First-principles data

PBE gives a (100)-oriented orthorhombic Ti2CoNiSi2 surface (No. 31) (7.3 Å film) a work function of 4.45 eV.
rSCAN predicts that a sheet of Ti2N2ClBr (R3m) (3 layers) (remark: doubtful) has an electron affinity of 5.38 eV.
TPSS gives chlorine replacing sulfur (site 2 of 3) in rhombohedral ordered SnS1.75Se0.25 (No. 160) (1 in 14) a calculated widest gap near the Fermi level of 0.974 eV and a calculated gap between filled and empty levels of 0.000 eV.
PBE gives a (001)-oriented monoclinic Co2GaAs surface (No. 4) (4.7 Å film) a surface energy of 1.07 J/m2.
AM05 predicts that diamond-cubic Ge (Fd-3m) has a density of states within about 0.4 eV of the Fermi level of 0.039 states/eV per atom.
PBE gives K2Al2ZrO6 (R-3m) (remark: doubtful: the cell is unstable against strain in DFT) an elastic constant C11 of 184.7 GPa, an elastic constant C12 of 73.73 GPa, an elastic constant C13 of 19.21 GPa, an elastic constant C33 of 66.16 GPa and an elastic constant C44 of -13.32 GPa.
PBEsol gives a (010)-oriented orthorhombic Pd4Ni2Si3 surface (No. 38) (5.3 Å film) a density of states within about 0.2 eV of the Fermi level of 0.360 states/eV per atom.
PET-MAD-S 1.6 (machine-learned potential) predicts that cadmium replacing mercury in tetragonal ordered Hg0.2Zn0.8Te (No. 82) (1 in 4) has a substitution energy of -0.72 eV.
LDA predicts that a (001)-oriented monoclinic Ni3Sn4 surface (No. 12) (15.0 Å film) (remark: doubtful: it includes the strain energy of another functional's geometry) has a surface energy of 1.34 J/m2.
SevenNet-l3i5 (machine-learned potential) predicts that beta-GaAlO3 (No. 12) has a volume of 10.2 Å³/atom.
PBE+D3(BJ) predicts that S substituting for Se (next to 3 W) in MoWSe4 (P-6m2) (1 in 16) has a lattice constant a of 3.269 Å, a lattice constant c of 12.74 Å, a mean distance from the doped site to its 3 nearest neighbours of 2.411 Å and a change in volume per atom of -0.707 %.
PBE gives a (010)-oriented orthorhombic V3Mn surface (No. 65) (6.4 Å film) (remark: doubtful) a mean distance to the nearest neighbour of 2.444 Å, a distance between the film's outermost nuclei of 4.224 Å and a shortest distance between two atoms of 2.399 Å.
When W (Im-3m) is measured, the mean surface energy is 2.765 J/m². LDA gives a (111)-oriented cubic W surface (No. 229) (4.6 Å film) (remark: doubtful: it includes the strain energy of another functional's geometry) a surface energy of 3.91 J/m2.
In experiments on In0.2Ga0.8As (alloy, F-43m), the band gap is 1.13 eV (film, 300 K, direct; epitaxial single crystal on (100) GaAs, n = 1e17-1e18 cm-3, electroreflectance). HSEsol predicts that a (100)-oriented orthorhombic ordered In0.2Ga0.8As surface (No. 44) (6.2 Å film) has a calculated smallest direct gap of 1.133 eV.
PBEsol gives a neutral fluorine vacancy defect (next to 4 Cs and 2 Rb) in cubic ordered Cs0.75Rb0.25F (No. 221) (32-atom cell, from the pure elements) a defect formation energy of 5.92 eV.
PBEsol gives a (11-20)-oriented hexagonal YSc surface (No. 187) (3.4 Å film) a density of states within about 0.2 eV of the Fermi level of 3.133 states/eV per atom.
r²SCAN+rVV10 predicts that a neutral arsenic vacancy defect (site 3 of 5) in orthorhombic ordered In0.5Ga0.5As0.875Sb0.125 (No. 38) (32-atom cell, from the pure elements) (remark: doubtful: it includes the strain energy of another functional's geometry) has a defect formation energy of 3.08 eV.
PW91 predicts that the (11-20) surface of WC-type NbN (P-6m2) (4.4 Å film) (remark: doubtful: it includes the strain energy of another functional's geometry) has a surface energy of 2.89 J/m2.
PET-MAD-S 1.6 (machine-learned potential) predicts that a neutral germanium vacancy defect (next to 2 Si and 2 Sn) in orthorhombic ordered Sn0.125Si0.375Ge0.5 (No. 24) (32-atom cell, from the pure elements) has a defect formation energy of 2.22 eV.
PBE gives a (100)-oriented Rh2O3(II)-type Al2O3 surface (7.1 Å film) a mean distance to the nearest neighbour of 1.832 Å, a distance between the film's outermost nuclei of 5.510 Å and a shortest distance between two atoms of 1.780 Å.
PBEsol predicts that the (100) surface of Fe2Ni3 (C2/m) (3.6 Å film) has a work function of 4.27 eV.
PET-OMat-S (machine-learned potential) gives orthorhombic LaMnSi2 (No. 63) an energy of formation of -0.62 eV/atom.
When LiRuGa2 (Fm-3m) is measured, a = 6.077 Å (diffraction). PBE gives cubic LiRuGa2 (No. 225) a lattice constant a of 6.070 Å, a density of 7.348 g/cm³, a mean distance to the nearest neighbour of 2.628 Å and a shortest distance between two atoms of 2.628 Å.
Experiment gives Ta (bcc, Im-3m) a mean surface energy of 2.8 J/m². AM05 predicts that the (001) surface of Ta (Im-3m) (6.6 Å film) (remark: doubtful: it includes the strain energy of another functional's geometry) has a surface energy of 3.03 J/m2.
PBEsol predicts that a (010)-oriented orthorhombic ordered Si0.5Ge0.5O2 surface (No. 65) (12.4 Å film) has a calculated band gap of 2.08 eV.
PBE+D3(BJ) gives a 2D sheet of monoclinic CuClBr (No. 8) (5 layers) a mean distance to the nearest neighbour of 2.332 Å, a height between the outermost atoms of 25.82 Å and a mean spacing of the layers of 5.736 Å.
In the lab, InAs (F-43m) shows an ionisation energy of 5.31 eV (photothreshold). PBE predicts that a (11-20)-oriented WZ InAs surface (8.5 Å film) has an ionization energy of 5.04 eV.
BLYP gives a (010)-oriented orthorhombic TiVSi4 surface (No. 38) (7.0 Å film) a density of states within about 0.2 eV of the Fermi level of 0.542 states/eV per atom.
r²SCAN gives the (110) surface of Ta2TiC3 (I4/mmm) (8.8 Å film) (remark: doubtful) a work function of 3.56 eV.
PBE+D3(BJ) gives a sheet of BiSbSeTe2 (R3m) (3 layers) (remark: doubtful) an electron affinity of 5.25 eV.
LDA predicts that a (110)-oriented tetragonal CoPtAl2 surface (No. 123) (4.2 Å film) (remark: doubtful: it includes the strain energy of another functional's geometry) has a surface energy of 2.11 J/m2.
PET-MAD-S 1.6 (machine-learned potential) predicts that neutral germanium on the tin site in orthorhombic Sn2Si5Ge7 (No. 44) (28-atom cell, from the pure elements) has a defect formation energy of -0.16 eV.